Calculated properties

According to DFT (PBEsol), CaPbZrTiO$_6$ in Pmm2, orthorhombic (remark: doubtful) has an average electron effective mass of 0.82 m_e. According to MACE-MPA-0+D3(BJ) (machine-learned potential), ScPb$_2$TaO$_6$ in Pmm2, orthorhombic (remark: without LO-TO splitting) has a top zone-centre optical mode of 725 cm⁻¹. Experiment gives ScPb2TaO6 (Fm-3m) a highest zone-centre phonon of 830 cm⁻¹ (Raman scattering). At the MACE-MPA-0 (machine-learned potential) level, Ga in Cmce, orthorhombic (uniaxial [010] strain of -2.4%, laterally clamped) shows a lowest optical phonon frequency at Γ (imaginary shown as negative) of 65.46 cm⁻¹. At the PET-OMat-S+D3(BJ) (machine-learned potential) level, K2AgGaF6 (potassium silver gallium fluoride) in No. 225 shows a B$_0$ of 51 GPa. According to DFT (PBE), an atomically thin sheet of YCl$_3$ (in-plane strain: +1.5%, biaxial) (remark: without LO-TO splitting) has a top zone-centre optical mode of 293 cm⁻¹. According to DFT (PBE), Pb$_3$C$_2$Ge in P3m1, trigonal ((0001) plane strained biaxially by -0.75%) has a volume of 23.4 Å³/atom. According to r2SCAN meta-GGA, RuCoNi in C2/m, monoclinic has a DOS near E$_F$ (about ±0.2 eV) of 1.149 states/eV per atom, a spin polarisation near the Fermi level of -26.54 % and a largest single-site spin moment (m$_{max}$) of 1.936 μ_B. At the DFT (PBE) level, cubic SrTiO3 in Pm-3m (+1% uniaxial strain along [001]) shows a strain energy of 0.891 meV per atom and a stress along the uniaxial loading direction (positive for tension) of 2.550 GPa. At the r2SCAN meta-GGA level, Ba$_2$PbTi$_3$O$_9$ in P4/mmm, tetragonal (at 5 GPa) shows an average electron effective mass of 0.66 m_e. According to DFT-LDA, K$_2$CdF$_2$Br$_2$ in P4/mmm, tetragonal (in the K$_2$CdF$_2$I$_2$ lattice) has an average electron effective mass of 0.50 m_e. According to BLYP, KMo3S3 in P63/m (-1.5% biaxial strain in the (0001) plane) has a calculated electronic band gap of 0.00 eV. At the DFT (PBEsol) level, Pt$_4$SiGe$_3$ in Pm, monoclinic ((100) plane strained biaxially by -1%) shows a maximum distance from Ge to its first-shell neighbors of 2.986 Å and a lattice strain perpendicular to the (100) planes of 1.175 %. According to DFT-LDA, a sheet of GeSb2Se2Te2 (+2.4% biaxial strain in its plane) (remark: doubtful) has an electron affinity of 5.87 eV. At the HSE06@PBE level, Cs$_2$Ge$_2$Cl$_3$Br$_3$ in P$\bar{4}$m2, tetragonal shows a calculated minimum direct band gap of 0.976 eV. According to PBE0@PBE, Si$_3$CO$_8$ in C2, monoclinic ((001) in-plane biaxial strain of +1.5%, no out-of-plane cell relaxation) has a calculated electronic band gap of 8.56 eV. According to DFT (PBEsol), Sn$_3$N$_4$ in P31c, trigonal (remark: doubtful: the gap is so narrow that the bands may be inverted) has a directional harmonic mean hole mass ⟨1/m$_h$*⟩⁻¹ of 1.492 m_e. According to DFT (PBEsol), CaIn$_2$Si$_2$ in P4mm, tetragonal (uniaxially strained by +1.5% along [001]) has a cell parameter a of 4.337 Å, a c-axis lattice parameter of 7.261 Å, a density of 3.962 g/cm³, a mean nearest-neighbour (NN) spacing of 2.786 Å, a shortest Si–neighbor distance in the first coordination shell of 2.691 Å and a maximum distance from Si to its first-shell neighbors of 3.171 Å. According to DFT (PBE), Au2Cu2In3Sn in Pmm2 (-0.5% biaxial strain in the (001) plane) has a cell parameter a of 3.698 Å, a b lattice parameter of 4.193 Å, a c-axis lattice parameter of 10.42 Å, a density of 10.12 g/cm³, a mean nearest-neighbour (NN) spacing of 2.747 Å and a shortest Cu–neighbor distance in the first coordination shell of 2.570 Å. At the r2SCAN meta-GGA level, Sc3GaH12 in R-3m shows a calculated minimum direct band gap of 1.811 eV. According to PET-MAD-S 1.6 (machine-learned potential), Ti$_4$CN in I$\bar{4}$m2, tetragonal ((001) plane strained biaxially by -0.5%) has a strain energy of 0.837 meV per atom and an average of the two in-plane principal stresses (tension taken as positive) of -2.090 GPa. At the r2SCAN meta-GGA level, RbNb$_2$O$_5$ in Cmmm, orthorhombic shows a heat of formation of -2.76 eV/atom. According to HSE06@PBE, Sn$_3$SiO$_8$ in P2/m, monoclinic (at 10 GPa) has a calculated electronic band gap of 3.82 eV. At the DFT (PBEsol) level, Bi$_4$O$_4$TeSe in Cmmm, orthorhombic shows a heat of formation of -1.01 eV/atom. At the PBE+D3(BJ) level, B2NP in C2/m shows a directional harmonic mean hole mass ⟨1/m$_h$*⟩⁻¹ of 0.504 m_e, a Voigt–Reuss–Hill shear modulus of 63.91 GPa, an E$_{Hill}$ of 156.8 GPa and a ν$_{VRH}$ of 0.227. At the PET-OMAD-S+D3(BJ) (machine-learned potential) level, ZrSnS4 in P2/m (+2% uniaxial strain along [001]) shows a lowest optical phonon frequency at Γ (imaginary shown as negative) of 56.65 cm⁻¹. At the DFT (PBE) level, Sr$_2$HfPbO$_6$ in Fm$\bar{3}$m, cubic shows an average electron effective mass of 0.32 m_e. According to DFT (PBEsol), TiSiO$_4$ in P2, monoclinic (remark: doubtful) has an average electron effective mass of 5.41 m_e. At the rev-vdW-DF2 level, hexagonal BN (uniaxially strained by -0.8% along [11$\bar{2}$0]) shows a lowest optical phonon frequency at Γ (imaginary shown as negative) of 34.69 cm⁻¹. According to DFT-LDA, C14 ScFe2 in P63/mmc (-3% biaxial strain in the (10-10) plane, other dimensions held) has a DOS near E$_F$ (about ±0.4 eV) of 0.922 states/eV per atom, a spin polarisation near the Fermi level of 1.93 % and a largest single-site spin moment (m$_{max}$) of 1.430 μ_B. According to DFT-LDA, KLaHf$_2$O$_6$ in Amm2, orthorhombic has a calculated minimum direct band gap of 3.620 eV. According to revPBE, Au$_2$ClBr in Amm2, orthorhombic has a DOS near E$_F$ (about ±0.2 eV) of 0.184 states/eV per atom and a Fermi-surface average of v$_F$ of 3.566 10⁵ m/s. According to DFT (PBE), antiperovskite Na$_3$OCl has a calculated electronic band gap of 2.06 eV.